Band gap, by material and method

filled skutterudite LaOs4Sb12: calculated: DFT (LDA) 0.00 eV; DFT (PBE) 0.00 eV; PBEsol+U 0.00 eV; r2SCAN+rVV10 0.00 eV; r2SCAN+SOC 0.00 eV; LDA (VWN) 0.00 eV; AM05 0.00 eV; DFT (r2SCAN) 0.00 eV | lab: 0 eV (a metal, no gap)
antiperovskite Ag3SI (Pm-3m): calculated: GW (G₀W₀@LDA) 1.25 eV; mBJ 1.64 eV; HSE06@PBE 1.56 eV; vdW-DF2 0.60 eV; r2SCAN+rVV10 1.19 eV; DFT (PBE) 0.64 eV; DFT (PBEsol) 0.53 eV | lab: 1.11 eV (optical gap, β, 298 K, annealed, photoacoustic spectroscopy)
KNi2Se2 (I4/mmm): calculated: r2SCAN+rVV10 0.00 eV; PBEsol+DMFT 0.00 eV; DFT (LDA) 0.00 eV; hybrid DFT (HSE06) 0.00 eV; DFT (PBEsol) 0.00 eV; mBEEF 0.00 eV; AM05 0.00 eV; DFT (r2SCAN) 0.00 eV | lab: 0 eV (a metal, no gap)
C10H4N4S4 (P21/c): calculated: PBEsol+D3(BJ) 1.80 eV; HSE03 2.05 eV; DFT (r2SCAN) 1.70 eV; r2SCAN+D3(BJ) 1.70 eV; r2SCAN+rVV10 1.67 eV; HSE06+D3(BJ) 2.25 eV; DFT (LDA) 1.57 eV; hybrid DFT (HSE06) 2.21 eV | lab: 2.61 eV (optical gap, powder, diffuse reflectance)
B2 ScPt: calculated: DFT (PBEsol) 0.00 eV; HSE12 0.00 eV; r2SCAN+SOC 0.00 eV; DFT (LDA) 0.00 eV; PBE+rVV10L 0.00 eV; RPBE 0.00 eV; WC 0.00 eV; hybrid DFT (HSE06) 0.00 eV | lab: 0 eV (CsCl type, a metal, no gap)
ZnSnO3 (R3c): calculated: DFT (r2SCAN) 1.59 eV; DFT (PBEsol) 0.79 eV; rev-vdW-DF2 0.95 eV; DFT (LDA) 0.99 eV; PW91 1.08 eV; DFT (PBE) 1.05 eV; HSE06@PBE 2.73 eV; hybrid DFT (HSE06) 2.68 eV | lab: 3.4 eV
BiTeI (P3m1): calculated: OFR2 1.36 eV; hybrid DFT (HSE06) 1.70 eV; DFT (PBE) 1.32 eV; HSE06 with spin-orbit coupling, on the r2SCAN+rVV10 structure 0.44 eV; SCAN 1.33 eV; DFT (PBEsol) 1.11 eV; HSE06+D3 1.56 eV; DFT (r2SCAN) 1.56 eV | lab: 0.38 eV; 0.36 eV (trigonal polar layered, optical spectroscopy)
CaF2 (Fm-3m): calculated: dielectric-dependent hybrid r2SCAN 12.80 eV; r2SCAN+rVV10 7.94 eV; hybrid DFT (HSE06) 9.48 eV | lab: 12.2 eV (fluorite, low temperature); 12.0 eV (approximate value); 12.6 eV; 11.11 eV (optical gap, single crystal, synchrotron normal-incidence reflectance)
CdSb (Pbca): calculated: DFT (PBE) 0.00 eV; PBE0 1.08 eV; LAK 0.39 eV; DFT (r2SCAN) 0.36 eV; hybrid DFT (HSE06) 0.53 eV; G₀W₀@r2SCAN, plus r2SCAN's shift by spin-orbit coupling, on the r2SCAN+rVV10 structure 0.46 eV; DFT (LDA) 0.00 eV; PBE0, on the r2SCAN+rVV10 structure 1.04 eV | lab: 0.45 eV (300 K, quoted from Ermanis and Miller); 0.5 eV; 0.48 eV (orthorhombic)
VMoO5 (P4/n): calculated: DFT (PBEsol) 0.00 eV; GW (G₀W₀@r2SCAN) 2.32 eV; PBE0 4.09 eV; DFT (PBE) 0.71 eV; CAM-B3LYP, on the r2SCAN+U+rVV10 structure 6.55 eV; PBEsol+DMFT at 600 K, paramagnetic, on the r2SCAN+U+rVV10 structure 0.80 eV; DFT (LDA) 0.00 eV; hybrid DFT (HSE06) 3.06 eV | lab: 0.9 eV (optical gap, direct allowed plot, lower of two edges, photoacoustic spectroscopy); 1.6 eV (photoacoustic spectroscopy)
Nb4NiSi (P4/mcc): calculated: PW91 0.00 eV; r2SCAN+rVV10 0.00 eV; DFT (r2SCAN) 0.00 eV; BLYP 0.00 eV; DFT (PBEsol) 0.00 eV; DFT (PBE) 0.00 eV; LAK 0.00 eV; DFT (LDA) 0.00 eV | lab: 0 eV (a metal, no gap)
AgAlO2 (Pna21): calculated: hybrid DFT (HSE06) 2.39 eV; DFT (r2SCAN) 1.28 eV; DFT (PBE) 0.81 eV; GW (G₀W₀@PBEsol) 2.12 eV; DFT (LDA) 0.75 eV; mBJ 2.34 eV; M06-SX 2.68 eV; DFT (PBEsol) 0.76 eV | lab: 2.95 eV (powder)